Simulation summary

| Compound | Space group | System | expt. | Theory | Calculated bandgap energy [eV] |
|---|---|---|---|---|---|
| Al$_{2}$PtTi | Fm-3m | at 4.5 GPa | - | r2SCAN meta-GGA | 0.00 |
| cubic O$_{3}$W | - | - | O3W (P21/c): band gap = 2.7 eV (indirect) | vdW-DF-C09 | 0.43 |
| N$_{5}$Ti$_{3}$V$_{2}$ | R-3m | at 15 GPa | - | MS2 | 0.00 |
| MgHgZn6S8 | P3m1 | - | - | TPSS | 1.30 |
| Ga$_{2}$SSe | P-6m2 | - | - | HSE06@PBE | 1.82 |
| H$_{2}$O$_{4}$Se | P2$_{1}$2$_{1}$2$_{1}$ | +0.5% uniaxial strain along [010] | - | HSE06@PBE | 5.67 |
| HfS$_{4}$Zr | P-4m2 | - | - | PBE0@PBE | 2.48 |
| InMg$_{5}$ | P-62m | +1.6% biaxial strain in the (0001) plane | - | DFT (PBE) | 0.00 |
| Co3Ir2Si10 | C2/m | - | - | DFT (PBEsol) | 0.00 |
| CNb$_{3}$S$_{2}$ | P-3m1 | at 9 GPa | - | DFT (PBE) | 0.00 |
| C$_{3}$Ge$_{2}$Si | P3m1 | - | - | DFT-LDA | 1.54 |
| Au$_{2}$ClI$_{5}$Rb$_{2}$ | Cm | -3% biaxial strain in the (100) plane, other dimensions held | - | DFT-LDA | 0.00 |
| Mg$_{2}$PbTe$_{4}$Zn | R3m | - | - | r2SCAN meta-GGA | 1.46 |
| GeO$_{8}$SiSn$_{2}$ | Pmmm | +2% biaxial strain in the (001) plane | - | TASK | 2.24 |
| In3Cu3Sb2 | Pmm2 | - | - | LAK | 0.00 |
| CsKH6SnO6 | R3 | - | - | HSE06@PBE | 5.44 |
| N$_{2}$TaW | Pmm2 | +3% biaxial strain in the (100) plane, other dimensions held | - | DFT (PBE) | 0.00 |
| marcasite-type RuP2 | Pnnm | - | optical gap = 0.8 eV (300 K, direct) | GW (G0W0 from PBE) | 0.90 |
| SnGe3Te4 | Cm | -0.5% biaxial strain in the (001) plane | - | DFT (PBEsol) | 0.19 |
| InAl2P3 | P3m1 | +2.4% shear strain between [0001] and [1-100] | - | r2SCAN meta-GGA | 1.55 |
| SeTe$_{3}$W$_{2}$ | P3m1 | +3.6% biaxial strain in the (0001) plane, other dimensions held | - | MS2 | 0.29 |
| GaInO$_{3}$ | R3c | -1% biaxial strain in the (10-10) plane | unstrained GaInO3 (β-Ga2O3 type, C2/m): band gap = 3.3 eV (approximate) | PBE+D4 | 1.78 |
| Hf$_{3}$O$_{8}$Zr | P-4m2 | - | - | PBE0@PBE | 7.10 |
| AlCe$_{2}$FeO$_{6}$ | P4/mmm | - | - | DFT (PBE) | 0.00 |
| IrRu$_{2}$ | C2/c | - | - | DFT-LDA | 0.00 |
| S$_{2}$Te$_{2}$TiV | P3m1 | - | - | DFT-LDA | 0.00 |
| BaCaOSe | P4/mmm | - | - | DFT (PBE) | 1.51 |
| Pb$_{2}$SSe | R-3m | at 3 GPa | PbS0.5Se0.5 (alloy, Fm-3m) at ambient pressure: band gap = 0.33 eV (300 K) | PBE0 | 1.11 |
| MoS$_{3}$TeW | P3m1 | - | - | PBE0@PBE | 1.57 |
| CuPt-ordered AsIn$_{2}$P | - | -0.5% uniaxial strain along [0001] | - | r2SCAN meta-GGA | 0.50 |
| BeO$_{2}$Zn | Pmn2$_{1}$ | -1% biaxial strain in the (001) plane | - | HSE06@PBE | 4.11 |
| Al$_{5}$Cu$_{3}$Zn$_{2}$ | Cm | +2.4% uniaxial strain along [001] | - | DFT-LDA | 0.00 |